Simulation summary

rhombohedral Ni3Se2 [R32]
functional: PBE
DOS near EF (about ±0.2 eV): 0.448 states/eV per atom
direction-averaged Drude plasma frequency: 3.100 eV
free-carrier plasma energy in the ab plane: 3.078 eV
c-axis Drude plasma frequency: 3.144 eV
product of resistivity and electron mean free path, averaged over directions: 19.18 10⁻¹⁶ Ω m²
basal-plane resistivity scaling figure of merit (ρ0λ): 19.20 10⁻¹⁶ Ω m²

InAlAs2 [P3m1], +3.6% uniaxial strain along [0001]
functional: PBE
remark: doubtful: it includes the strain energy of another functional's geometry
E(ε) − E(0): 3.503 meV/atom

rhombohedral Ti2O3 [R-3c, rhombohedral]
functional: LDA
volume: 9.9 Å³ per atom
measured: volume = 10.44 Å³/atom (diffraction)

Mn4Al3C2 [P4/mmm]
functional: PBE
volume: 10.2 Å³ per atom

orthorhombic NiCuZn2 [Pmmm, orthorhombic], biaxially strained by -1.2% in the (010) plane
functional: vdW-DF-cx
volume: 12.0 Å³ per atom

HfO2, sheet
functional: HSEsol
calculated bandgap energy: 6.49 eV

monoclinic Ga6AlInP8 [Pm, monoclinic], under uniaxial strain of -0.8% in the [010] direction
functional: CHGNet 0.3.0+D3(BJ) (machine-learned potential)
volume: 20.6 Å³ per atom

Al8C3N4 [R-3m]
functional: PBEsol
lattice parameter along the a axis: 3.216 Å
unit-cell edge length c: 55.48 Å
density ρ: 3.087 g cm⁻³
average nearest-neighbor distance: 1.888 Å
distance from nitrogen to the closest atom in its first coordination shell: 1.843 Å
maximum first-shell bond length around nitrogen: 1.976 Å
measured: a = 3.211, c = 55.08 Å (21R), density = 3.05 g/cm³

rock salt ZrN [Fm-3m, cubic], biaxially strained by +1.2% in the (001) plane
functional: r²SCAN
DOS near EF (about ±0.2 eV): 0.332 states/eV per atom
average vF: 10.17 10⁵ m/s
E(ε) − E(0): 6.298 meV/atom
avg. in-plane stress (+ = tension): 6.976 GPa

cubic Ba4Bi3 [I-43d, cubic], at the lattice parameters of Sr4Bi3
functional: vdW-DF-C09
calculated bandgap energy: 0.00 eV

hexagonal TiCuBi [P6_3/mmc, hexagonal]
functional: SevenNet-l3i5 (machine-learned potential)
remark: doubtful: it relaxed to a cell whose proportions differ from the given one's by over 8%
volume: 18.5 Å³ per atom

rhombohedral Bi2FeAlO6 [R-3, rhombohedral], biaxially strained by -2% in the (0001) plane
functional: PBEsol
largest local magnetic moment (spin contribution): 3.942 μB

TiZrSe3Te [P21/m]
functional: PBE+D3(BJ)
density ρ: 5.904 g cm⁻³
average nearest-neighbor distance: 2.625 Å
lattice parameter along the a axis: 8.780 Å
unit-cell parameter b: 3.635 Å
unit-cell edge length c: 8.883 Å
lattice angle β of the conventional cell: 92.29 degrees

cubic CaRuO3 [Pm-3m, cubic], at the lattice parameters of SrRuO3
functional: LDA
DOS near EF (about ±0.2 eV): 0.839 states/eV per atom
degree of spin polarisation around EF: 14.44 %
largest local magnetic moment (spin contribution): 0.607 μB

trigonal Ti3Mo3Al2C4 [P3m1, trigonal]
functional: PBEsol
DOS near EF (about ±0.4 eV): 0.493 states/eV per atom

monoclinic Sc2TiSiO7 [Cm, monoclinic], under uniaxial strain of +1% in the [100] direction
functional: optB88-vdW
remark: doubtful
orientationally averaged effective hole mass (harmonic average): 5.259 m_0

cubic Sr2ScReO6 [Fm-3m, cubic]
functional: PBEsol
DOS near EF (about ±0.2 eV): 0.421 states/eV per atom

tetragonal SrAl2Ag [P4/mmm, tetragonal]
functional: PBE+D3(BJ)
DOS near EF (about ±0.2 eV): 0.311 states/eV per atom

tetragonal K2SbNbO6 [P4/mmm, tetragonal], pressure: 15 GPa
functional: PBEsol
volume strain εV: -6.882 %

trigonal ordered WS0.5Se1.5 [P3m1, trigonal], biaxially strained by -1.2% in the (0001) plane
functional: GFN1-xTB (tight binding)
remark: doubtful: it relaxed to a cell whose proportions differ from the given one's by over 8%
average electron effective mass: 0.54 m_0

CdZnSe2 [P-4m2], +1% biaxial strain in the (001) plane
functional: LDA
calculated lowest direct bandgap: 0.526 eV
measured: unstrained CdZnSe2 (alloy, F-43m): band gap = 2.1 eV (experimental value quoted from Adachi's 2009 compilation)

trigonal Zr2SiN3 [P-3m1, trigonal]
functional: revPBE
calculated bandgap energy: 0.00 eV

cubic ordered HgTe0.75Se0.25 [P-43m, cubic]
functional: Stillinger-Weber (force field)
volume: 32.2 Å³ per atom

tetragonal TiRu2Ir [P4/mmm, tetragonal]
functional: optB86b-vdW
DOS near EF (about ±0.2 eV): 1.112 states/eV per atom
average vF: 3.445 10⁵ m/s